DFT results

We ran vdW-DF3-opt2 on tetragonal KNa2VO4 (potassium sodium vanadium oxide) (I-42m) (7.5 GPa) (remark: without LO-TO splitting) and found that its highest zone-center phonon frequency is 836 cm-1.
We ran r2SCAN+D4 on Ca2CdTe3 (P-3m1) (on the lattice of Ca2MgTe3) and found that its calculated smallest direct gap is 2.099 eV.
We ran DFT-LDA on cubic intermetallic ScZrRuRh (F-43m) and found that its elastic constant C44 is 65.56 GPa, its Poisson's ratio (Hill average) is 0.332, its longitudinal speed of sound in a polycrystal is 5.670 km/s, its transverse speed of sound in a polycrystal is 2.843 km/s and its elastic Debye temperature is 375.9 K.
When InSbS4 (P2/m) (-1.5% uniaxial strain along [010], other dimensions held) is calculated with HSE06+D3, the lowest optical phonon at the zone centre (negative if imaginary) is 72.69 cm⁻¹.
When HfNb3AuIn (P1) is calculated with r2SCAN+SOC (remark: doubtful: it includes the strain energy of another functional's geometry), the formation energy is -0.18 eV/atom.
We ran SG4 on monoclinic Ge4Si3C (Pm) (biaxial ε∥ = -2.4%, (100) plane) and found that its volume is 17.7 Å³/atom.
We ran DFT (PBEsol) on hexagonal NbW4RuC6 (niobium tungsten ruthenium carbide) (P-6m2) and found that its lowest optical phonon at the zone centre (negative if imaginary) is 69.50 cm⁻¹, its resistivity from phonons at 300 K (in the basal plane) is 24.65 μΩ cm, its resistivity from phonons at 300 K (along c) is 498.5 μΩ cm and its electrons' mean free path at 300 K is 5.096 nm.
When rhombohedral intermetallic Ta2Nb3W (R-3m) is calculated with HSE06 hybrid DFT, the lowest optical phonon at the zone centre (negative if imaginary) is 121.8 cm⁻¹.
When Y2LuGaN (P4/mmm) (on the lattice of Y2ScGaN) is calculated with r2SCAN meta-GGA, the density of states within about 0.2 eV of the Fermi level is 0.378 states/eV per atom, the Drude plasma energy (mean over directions) is 3.454 eV, the Drude plasma energy (in the basal plane) is 3.538 eV, the Drude plasma energy (along c) is 3.280 eV, the resistivity times mean free path, ρλ (mean over directions) is 20.36 10⁻¹⁶ Ω m² and the resistivity times mean free path, ρλ (in the basal plane) is 19.41 10⁻¹⁶ Ω m².
When tetragonal BaLaIr2Ge2 (barium lanthanum iridium germanide) (P4mm) is calculated with vdW-DF-C09, the volume is 22.8 Å³/atom.
When trigonal YGa4AlP6 (yttrium gallium aluminum phosphide) (P3m1) is calculated with r2SCAN meta-GGA, the calculated smallest direct gap is 1.609 eV.
We ran r2SCAN meta-GGA on tetragonal Ru2BaBP (I4mm) and found that its phonon-limited resistivity at 300 K is 21.2 μΩ cm.
We ran PET-OMAD-S (machine-learned potential) on tetragonal HgAg2GeS4 (I-42m) and found that its formation energy is -0.24 eV/atom.
When BaCu2O2 (I41/amd) is calculated with r2SCAN meta-GGA, the lattice constant a is 5.726 Å, the lattice constant c is 10.05 Å, the density is 5.971 g/cm³, the mean distance to the nearest neighbour is 1.992 Å and the mean distance from Ba to its 6 nearest neighbours is 2.785 Å. Measurements on it find a = 5.722, c = 10.064 Å (diffraction).
When rhombohedral Zn3ScAlS6 (zinc scandium aluminum sulfide) (R3m) is calculated with HSE06+D3(BJ), the calculated band gap is 1.20 eV.
We ran rSCAN on trigonal RbNaPtC2 (rubidium sodium platinum carbide) (P3m1) and found that its volume is 23.2 Å³/atom.
When alpha-GeTe is calculated with HSE06 hybrid DFT, the lowest optical phonon at the zone centre (negative if imaginary) is 107.1 cm⁻¹.
We ran HSE06 hybrid DFT on tetragonal VPtO4 (vanadium platinum oxide) (I41md) (remark: not the ground state; without LO-TO splitting) and found that its highest zone-center phonon frequency is 816 cm-1.
When orthorhombic intermetallic BaCaZnBi2 (Cmc21) is calculated with AK13, the hole mass (harmonic mean over directions) is 0.332 m_e.
When monoclinic intermetallic Ta10MoW (C2/m) (biaxial ε∥ = -1.5%, (001) plane) is calculated with r2SCAN meta-GGA, the longest distance from Mo to its first shell of neighbours is 2.844 Å and the strain normal to the (001) plane is 1.707 %.
We ran MS2 on TaGe (Fm-3m) and found that its formation energy is 0.10 eV/atom.
We ran SevenNet-0+D3(BJ) (machine-learned potential) on monoclinic NaCdI3 (sodium cadmium iodide) (C2/m) and found that its bulk modulus is 17 GPa.
We ran r2SCAN meta-GGA on orthorhombic intermetallic Ti4Ta3VMn2 (Amm2) and found that its formation energy is 0.06 eV/atom.
We ran HSE06 hybrid DFT on YScC (P2/m) (+0.8% uniaxial strain along [010]) and found that its volume is 20.4 Å³/atom.